Simulation summary

| compound | space group | theory | result | experimental value |
|---|---|---|---|---|
| SrGe2VO7 | C2 | r2SCAN+U | mean spins with what they induce (V) 1 μB | - |
| La3Mg2Au3In | Amm2 | DFT (r2SCAN) | elastic constant (C44) 23.5 GPa; elastic constant (C55) 31.2 GPa; elastic constant (C66) 37.4 GPa | - |
| NaEuAlH6 | F-43m | DFT (r2SCAN) | field gradient Vzz (Na) 0.00 ×10²¹ V/m²; field gradient Vzz (Eu) 0.00 ×10²¹ V/m²; field gradient Vzz (Al) 0.00 ×10²¹ V/m²; field gradient Vzz (H) 0.45 ×10²¹ V/m²; field gradient's asymmetry (H) 0.44; quadrupole coupling size (H) 0.031 MHz | - |
| Tl2HfO3 | P2_1/m | r2SCAN+rVV10 | mean Bader basin volume (Tl) 26.2 Å³; mean Bader basin volume (Hf) 10.4 Å³; mean Bader basin volume (O) 14.3 Å³ | - |
| Y6PN2S2 | C2/m | DFT (r2SCAN) | unscreened plasma energy of free electrons 3.17 eV; least unscreened plasma energy over polarisations 2.72 eV; lowest plasmon 14.03 eV; plasmonic quality −ε1/ε2 at 633 nm 0.10; sunlight absorbed by an opaque piece 57 %; daylight through a 10 nm film 59 % | - |
| KTiCl3 | P1 | r2SCAN+U+rVV10 | electrons per atom (filled shells, K 3p) 6.0; band centre from the valence band top (filled shells, K 3p) -14.60 eV; electrons per atom (filled shells, Ti 3d) 2.7; band centre from the valence band top (filled shells, Ti 3d) -1.79 eV; electrons per atom (filled shells, Cl 3p) 5.6; band centre from the valence band top (filled shells, Cl 3p) -4.61 eV | - |
| ordered Hg0.5Cd0.5Te | Pbcn | r2SCAN+rVV10 shifted to the HSE06 gap | calculated onset above band gap 0.62 eV; onset of direct absorption at 10 per μm 2.56 eV; direct absorption at 589 nm 0.94 per μm; efficiency of an ideal solar cell 0.5 μm thick by direct absorption 16.5 % | - |
| MnB2O4 | C2/c | r2SCAN+U | calculated least direct gap slope with log volume 1.08 eV; log moment slope with log volume 0.13; hydrostatic bulk modulus 143 GPa | - |
| Y2CuAu3Al4 | P-4m2 | DFT (r2SCAN) | field gradient Vzz (Y) 3.51 ×10²¹ V/m²; field gradient's asymmetry (Y) 0.08; field gradient Vzz (Cu) -1.11 ×10²¹ V/m²; field gradient's asymmetry (Cu) 0.00; quadrupole coupling size (Cu) 5.93 MHz; highest NQR line (Cu) 2.96 MHz | - |
| KNa3MoO5 | C2/m | DFT (r2SCAN) | electron mass (along a) 2.3 m_e; electron mass (along b) 13 m_e | - |
| C9H7BrCl3N3 | P2_1 | r2SCAN+rVV10 | mean Bader charge (C) 0.33 e; mean Bader charge (H) 0.06 e; mean Bader charge (N) -0.96 e; mean Bader charge (Br) -0.03 e; mean Bader charge (Cl) -0.15 e | - |
| Na2BaCeF8 | I-4m2 | DFT (r2SCAN) | mean Bader basin volume (Na) 9.0 Å³; mean Bader basin volume (Ba) 22.9 Å³; mean Bader basin volume (Ce) 15.0 Å³; mean Bader basin volume (F) 15.8 Å³ | - |
| NaBa2TcH6 | Fm-3m | r2SCAN + spin-orbit coupling | valence split off energy 0.032 eV; valence spin splitting 0.00 meV; valence spin splitting coefficient α 0.00 eV Å; conduction spin splitting 0.00 meV; conduction spin splitting coefficient α 0.00 eV Å | - |
| Y6Ru5Pt | Immm | DFT (r2SCAN) | reflectance (450 nm) 37 %; reflectance (550 nm) 43 %; reflectance (633 nm) 53 %; reflectance (650 nm) 54 % | - |
| V6NiIr5 | P2/m | DFT (r2SCAN) | states at Fermi level with spin-orbit coupling 0.80 per eV per atom; cohesive energy with spin-orbit coupling 5.86 eV/atom | - |
| Sc5Pt4Zn | P4/mmm | DFT (r2SCAN) | nearest neighbours (Sc–Pt) 2.84 Å; nearest neighbours (Sc–Zn) 2.88 Å | - |
| Rh2NiSn | I4/mmm | DFT (r2SCAN) | interband ε2 (3 eV) 13; interband ε2 (5 eV) 6.1 | - |
| Mg14ZnMnO16 | P4/mmm | r2SCAN+U | largest spin moment within a sphere 4.15 μB | - |
| Cr2(CN2)3 | R-3c | DFT (r2SCAN) | net magnetic moment 0.55 μB per atom | - |
| Ga5P3Te3 | Pmm2 | r2SCAN+rVV10 | elastic constant (C44) 48.4 GPa; elastic constant (C55) 49.5 GPa; elastic constant (C66) 23.3 GPa | - |
| Sr2Ag3Zn4Sn | P-4m2 | DFT (r2SCAN) | interband ε2 (3 eV) 6.4; interband ε2 (5 eV) 4.0 | - |
| C6H11NO2 | P-1 | r2SCAN+rVV10 | electron density of states mass 4.8 m_e; effective density of conduction states at 300 K 2.7e+20 per cm³; distance to the next conduction band 0.13 eV; hole mass 7.9 m_e; hole density of states mass 11 m_e; effective density of valence states at 300 K 9.4e+20 per cm³ | - |
| Sr3SeO6 | P21/c | r2SCAN shifted to the HSE06 gap | onset of direct absorption at 1 per μm 5.14 eV; calculated onset above band gap 0.39 eV; onset of direct absorption at 10 per μm 5.88 eV; direct absorption at 589 nm 0.00 per μm; efficiency of an ideal solar cell 0.5 μm thick by direct absorption 0.0 % | - |
| Cs2La2TeS3 | P3m1 | r2SCAN+rVV10 | mean electron effective mass 0.64 electron masses | - |
| MgZr(PO4)2·4H2O | P-1 | DFT (r2SCAN) | volume 9.8 Å³ per atom | volume = 9.85 Å³/atom (diffraction) |
| C13H14BrNO3 | C2 | r2SCAN+rVV10 | field gradient Vzz (N) -10.1 ×10²¹ V/m²; field gradient's asymmetry (N) 0.06; quadrupole coupling size (N) 4.99 MHz; highest NQR line (N) 3.82 MHz; field gradient Vzz (Br) 70.7 ×10²¹ V/m²; field gradient's asymmetry (Br) 0.01 | - |
| In3TiCl6 | P2_1/c | r2SCAN+U+rVV10 | energy above hull 6 meV/atom; density 3.69 g/cm³ | - |
| RbCoC4O4 | C2/c | DFT (r2SCAN) | volume 19.1 Å³ per atom | volume = 19.09 Å³/atom (diffraction) |
| V4AlSn | Cmmm | DFT (r2SCAN) | mean interband ε2 from 800 to 2500 nm 16 | - |
| RbYO2 | R-3m | DFT (r2SCAN) | distance to the next valence band 0.00 eV | - |
| Nb4NiGa | P4/mcc | DFT (r2SCAN) | electrons per atom (filled shells, Ga 4p) 2.4; band centre from the Fermi level (filled shells, Ga 4p) -2.94 eV | - |
| Ca2Pt4AgSn3 | P-4m2 | DFT (r2SCAN) | states at the Fermi level 0.52 per eV per atom | - |